Calculated properties

compound, space group, system, theory, remark, result, expt.
Al6PAs3Sb2, "Pmm2, no. 25", -2.4% [010] uniaxial strain, DFT-LDA, -, calculated minimum direct energy gap 0.539 eV, -
Sc2InGaO6 (scandium indium gallium oxide), "Cm, no. 8", -, DFT (PBEsol), -, calculated minimum direct energy gap 2.732 eV, -
ScGe2SbTe5, "P3m1, no. 156", +0.8% [1-100] uniaxial strain, HSE06 hybrid DFT, -, calculated minimum direct energy gap 0.633 eV, -
WS3 (tungsten sulfide), "P4/ncc, no. 130", -, DFT (PBE), -, calculated minimum direct energy gap 0.941 eV, -
CaVAsO6, "Cm, no. 8", "(001) biaxial strain, ε = +0.5%", HSE06 hybrid DFT, -, calculated minimum direct energy gap 3.923 eV, -
2H-CuScO2, -, -, HSEsol, -, calculated minimum direct energy gap 3.805 eV, "CuScO2 (3-layer polytype, R-3m): optical gap 3.88 eV (powder, UV-vis absorption spectra)"
half-Heusler ZrCoSb, -, keeping the ZrCoBi lattice, HSE06 hybrid DFT, -, calculated minimum direct energy gap 2.478 eV; maximum local spin moment 0.000 μ_B, -
Cd5ZnTe6, P3m1, -, PBE0@PBE, -, calculated minimum direct energy gap 2.284 eV, -
Ge4SSe2Te, "Pm, no. 6", +2% [100] uniaxial strain, DFT-LDA, -, calculated minimum direct energy gap 0.706 eV, -
ordered Ge0.75Si0.25O2, "Immm, no. 71", -2.4% [100] uniaxial strain, PBE0@PBE, -, calculated minimum direct energy gap 4.797 eV, -
Cs2CdSeSO6, "R3m, no. 160", at 4.5 GPa, HSE06@PBE, -, calculated minimum direct energy gap 5.292 eV, -
B2NAs, "P-6m2, no. 187", keeping the B2NP lattice, mBJ, -, calculated minimum direct energy gap 0.374 eV, -
Pb2TiSnO6, Fm-3m, -, HSE06 hybrid DFT, -, calculated minimum direct energy gap 3.702 eV, -
GaN (gallium nitride), "P63/mmc, no. 194", -, GW (G0W0 from PBE), -, calculated minimum direct energy gap 2.608 eV, GaN (P63mc): band gap 3.4 eV (bulk)
LaLuO3 (lanthanum lutetium oxide), "C2/m, no. 12", -, HSE06@PBE, -, calculated minimum direct energy gap 5.783 eV, "LaLuO3 (perovskite, Pnma): optical gap 5.6 eV"
PdTe2, -, sheet, HSE06@PBE, -, calculated minimum direct energy gap 1.931 eV, -
zinc-blende SiC, -, -, HSE06@PBE, -, calculated minimum direct energy gap 5.752 eV, "smallest direct gap 6.0 eV (3C, 298 K)"
ordered Al0.25Ga0.75P, "P-43m, no. 215", -, PBE0, -, calculated minimum direct energy gap 2.926 eV, -
MgZn2Se3 (magnesium zinc selenide), "Imm2, no. 44", "under uniaxial strain of +4.5% in the [001] direction, other dimensions fixed", WC, -, calculated minimum direct energy gap 1.448 eV, -
orthorhombic BaI2, -, "(001) biaxial strain, ε = +4.5%", DFT (PBE), -, calculated minimum direct energy gap 3.579 eV, -
InAlO3 (indium aluminum oxide), "R32, no. 155", +1% biaxial (0001) strain at constant perpendicular cell length, PBE+D3(BJ), -, calculated minimum direct energy gap 2.683 eV, -
In2GaAlSbAs3, "Cm, no. 8", -4.5% [100] uniaxial strain, DFT (PBE), doubtful: the gap is so narrow that the bands may be crossed or inverted, calculated minimum direct energy gap 0.136 eV, -
W2S3Se, Cm, -, PBE+D3(BJ), -, calculated minimum direct energy gap 1.517 eV, -
ilmenite ZnSnO3, -, "(0001) biaxial strain, ε = +2%", HSE06 hybrid DFT, -, calculated minimum direct energy gap 3.096 eV, "unstrained ZnSnO3 (R-3): band gap 3.7 eV (powder, optical absorption)"